Calculations on molybdenum sulfide selenide [#164] (-1.5% [11-20] uniaxial strain) with r2SCAN+D3(BJ) yield a strain energy E_s of 2.867 meV per atom and a σ (uniaxial, tension positive) of -3.123 GPa.
Calculations on Co3Ni2Si10 [#139] (ε_biax = -1.6% in the (110) plane) with MACE-MPA-0 (machine-learned potential) yield a cell volume per atom of 13.0 A^3/atom.
Calculations on Li4NCl [#166] (ε_biax = -3% in the (0001) plane) with DFT (LDA) (remark: doubtful) yield a directional harmonic mean hole mass ⟨1/m_h*⟩⁻¹ of 0.991 m₀.
With DFT-PBEsol, we obtain for InGaAl2N4 [P3m1] a ΔH_f of -0.84 eV per atom.
As measured, InSb (F-43m) has a shear modulus of 22.1 GPa (isotropic average of measured elastic constants). As measured, InSb (zincblende, F-43m) has a Young's modulus of 61.9 GPa (isotropic polycrystal average). With DFT-PBE, we obtain for wurtzite indium antimonide a Hill-averaged shear modulus G_H of 19.01 GPa, a Young's modulus (Voigt–Reuss–Hill average) of 48.64 GPa, an elastic stiffness c11 of 64.18 GPa, an elastic stiffness c12 of 25.89 GPa, an elastic stiffness c13 of 18.85 GPa and an elastic stiffness c33 of 75.00 GPa.
Experimentally, Si0.5Ge0.5 (diamond-type random alloy, Fd-3m) has a highest zone-centre phonon of 490 cm⁻¹ (film, 300 K, Raman scattering). Calculations on ordered Si0.5Ge0.5 [#51] with DFT-PBEsol (remark: without LO-TO splitting) yield a highest-frequency Γ mode without LO–TO splitting of 486 cm⁻¹.
With PET-OMat-S (machine-learned potential), we obtain for ordered Cd0.4Zn0.6S0.8Se0.2 [#160] a ΔH_f of -0.70 eV per atom.
With HSEsol, we obtain for Ga4Al3As7 [#160] a theoretical direct band gap of 1.649 eV.